formula & symmetry & case & lab value & method & remark & result \\
\hline
selenium disulphide & C2 & - & - & MACE-MPA-0+D3(BJ) (machine-learned potential) & doubtful: it relaxed to a cell whose proportions differ from the given one's by over 8% & volume per atom 27 Å3/atom \\
Ba2SrZr3O9 & P63/mmc & - & - & MACE-MPA-0 (machine-learned potential) & - & frequency of the highest optical mode at Γ in the computed cell 806.3 cm^-1 \\
Sn$_2$Pb$_3$Si$_3$ & Cmm2 & biaxial ε$_∥$ = -0.5%, (001) plane & - & r2SCAN meta-GGA & - & lowest Γ-point phonon frequency excluding acoustic modes (imaginary reported as negative) 14.45 cm^-1 \\
Fr2Cu2TiTe4 & C222 & - & - & r2SCAN meta-GGA & - & average electron effective mass 0.81 m_0 \\
YHg2 & P6/mmm & - & a = 4.771, c = 3.536 Å (diffraction) & r2SCAN meta-GGA & - & density ρ 11.36 g cm⁻³; mean NN distance 2.972 Å; unit cell dimension a 4.857 Å; c-axis lattice parameter 3.507 Å; mean distance d$_{avg}$ of the 3 nearest atoms from the Hg site 2.804 Å \\
Ga$_4$Se$_3$S$_2$ & C2/m & - & - & DFT-LDA & - & volume per atom 19 Å3/atom \\
Zn$_5$AgSi & P4/mmm & - & - & DFT (PBEsol) & - & enthalpy of formation 0.1 eV per atom \\
ordered In$_{0.8}$Al$_{0.2}$P$_{0.8}$As$_{0.2}$ & Imm2 & biaxial ε$_∥$ = -1.5%, (010) plane & - & r2SCAN meta-GGA & without LO-TO splitting & highest-frequency Γ mode without LO–TO splitting 408 cm^-1 \\